With mBJ, we obtain for FePO3 in R3m a magnetic moment of 0.0 μB per atom. Calculations on TlIn2P3 in P3m1 (+3% uniaxial strain along [1-100]) with PBEsol yield an elastic strain energy of 5.683 meV/atom and a σ (uniaxial, tension positive) of 2.414 GPa. With r2SCAN, we obtain for ordered Zr₀.₅Ti₀.₅Si in Pmmm an average volume per atom of 16 Å3/atom. Experiment gives Mg0.5Zn0.5O (alloy, P63mc) a band gap of 4.5 eV (film). Calculations on ordered Mg₀.₅Zn₀.₅O in P3m1 with PBEsol+D3 yield a calculated minimum direct band gap of 1.714 eV. With PBEsol, we obtain for La₄Y₂O₉ in C2/m (at 15 GPa) a CBM effective mass of 1.10 m₀. With r2SCAN, we obtain for Li2SrSnS4 in I-42m (at 2 GPa) a lowest zone-center optical phonon frequency (negative if imaginary) of 102.8 cm-1, a mean electronic dielectric constant ε∞ of 4.789, a long-wavelength refractive index n∞ averaged over polarisation directions of 2.188 and a double refraction (ne − no) of -0.035. When AlCu (C2/m) is measured, the volume is 14.03 Å³/atom (diffraction). With PBE, we obtain for AlCu in P4/nmm an average volume per atom of 14 Å3/atom. As measured, unstrained SiO2 (P42/mnm) has an optical gap of 8.75 eV (single crystal, 290 K, optical absorption threshold). With PBE+D3, we obtain for silica (SiO₂) in I4̄ (-0.75% biaxial strain in the (110) plane) a calculated minimum direct band gap of 5.712 eV. Calculations on ZnB₂CSi in Pmn2₁ (at 3 GPa) with LDA yield a density of states within about 0.2 eV of the Fermi energy of 0.130 states/eV per atom. With PBE, we obtain for Na₃Ta₂NbO₉ in P3̄m1 (remark: doubtful) a harmonic average of the effective mass of holes over crystal directions of 1.665 m₀. Calculations on MgNiZn in Imma (-2.25% uniaxial strain along [100], other dimensions held) with PBEsol yield a density of states within about 0.2 eV of the Fermi energy of 0.420 states/eV per atom, an elastic strain energy of 4.569 meV/atom and a σ (uniaxial, tension positive) of -4.591 GPa. Calculations on antimony trisulfide (Sb₂S₃) in R3̄m with PBE+D3(BJ) yield an elastic stiffness c33 of 41.43 GPa, an elastic stiffness c44 of 24.22 GPa and a Poisson's ratio (Hill) of 0.229. When TiO2 (Pbca) is measured, the band gap is 3.2 eV (brookite). With PBEsol, we obtain for brookite (titanium dioxide) a calculated minimum direct band gap of 2.291 eV. Calculations on Li₆MnO₄ in P4₂/nmc with r2SCAN yield a highest spin magnetic moment among all atomic sites of 4.380 μB. With MACE-MPA-0 (machine-learned potential), we obtain for CTiO₄ in F4̄3m (remark: without LO-TO splitting) a highest-frequency Γ mode without LO–TO splitting of 1015 cm-1. Calculations on CdBe₄Se₅ in I4̄m2 with mBJ (remark: doubtful) yield a harmonic average of the effective mass of holes over crystal directions of 0.616 m₀. Calculations on TiNb₃CN₃ in P4/mmm (-1% biaxial strain in the (001) plane) with r2SCAN yield a ⟨σ∥⟩ (tension positive) of -7.283 GPa. Calculations on LiAg7 in Fm-3m (+3% shear strain between [001] and [110]) with GFN1-xTB (tight binding) yield an elastic strain energy of 1.224 meV/atom and a shear stress of 0.792 GPa. With PBE, we obtain for ordered CdS₀.₅Se₀.₅ in P3m1 (at 10 GPa) an average volume per atom of 23 Å3/atom. With AM05, we obtain for Sc₃Zn₂CdGa₃O₁₂ in Cm (-2% uniaxial strain along [010]) a calculated minimum direct band gap of 2.266 eV. Measurements on Al4C3 (R-3m) find a band gap of 2.3 eV (single crystal, optical absorption). With r2SCAN, we obtain for rhombohedral aluminum carbide a calculated band gap Eg of 1.7 eV. With PBEsol, we obtain for In₂GaP₃ in P3m1 a density of 4.596 g cm⁻³, a mean NN distance of 2.447 angstrom, a lattice parameter a of 4.053 angstrom, a cell length c of 9.964 angstrom and a mean distance between the gallium site and the 4 closest atoms of 2.421 angstrom. With PBEsol, we obtain for B1 lithium chloride (+1% biaxial strain in the (110) plane) an elastic strain energy of 0.577 meV/atom and a ⟨σ∥⟩ (tension positive) of 0.736 GPa. Calculations on ordered Hf₀.₂₅Zr₀.₇₅O₂ in Immm with BLYP (remark: doubtful: it includes the strain energy of another functional's geometry) yield a ΔEf of -3.6 eV/atom. With r2SCAN, we obtain for a 2D form of titanium trichloride (TiCl₃) a valence band maximum below the vacuum level of 5.7 eV. With PBE+D3(BJ), we obtain for Ga₄AlNAs₄ in I4̄m2 (remark: doubtful: the gap is so narrow that the bands may be inverted) a harmonic average of the effective mass of holes over crystal directions of 0.078 m₀. With PBE, we obtain for Al₄AsN₃ in P4̄3m an average volume per atom of 13 Å3/atom. With PET-OMat-S (machine-learned potential), we obtain for GaScO₃ in R3̄ (+1.5% uniaxial strain along [11-20]) an average volume per atom of 11 Å3/atom. Measurements on S (Fddd) find a Young's modulus of 19.5 GPa. Measurements on S (orthorhombic, Fddd) find a shear modulus of 5.3 GPa (single crystal, 298 K, isotropic aggregate value). With PET-OMat-S (machine-learned potential), we obtain for sulfur (S) in P3₁21 a Voigt–Reuss–Hill shear modulus of 3.79 GPa, a Young's modulus E in the Hill approximation of 9.27 GPa, an elastic stiffness c11 of 2.63 GPa, an elastic stiffness c12 of 0.08 GPa, an elastic stiffness c13 of 0.03 GPa and an elastic stiffness c33 of 83.14 GPa. Measurements on Mg2Ni (P6222) find a formation enthalpy of -51.9 kJ/mol, or -0.179 eV/atom. Calculations on hexagonal Mg₂Ni with PBE (remark: doubtful: it includes the strain energy of another functional's geometry) yield a ΔEf of -0.2 eV/atom. With MACE-MPA-0 (machine-learned potential), we obtain for ordered Zr₀.₇₅Ti₀.₂₅O₂ in I4̄2m (-0.75% biaxial strain in the (001) plane) an elastic strain energy of 1.854 meV/atom and a ⟨σ∥⟩ (tension positive) of -3.452 GPa. Experiment gives BN (F-43m) a volume of 5.91 Å³/atom (diffraction). Calculations on BN in P-6m2 with LDA yield an average volume per atom of 9 Å3/atom.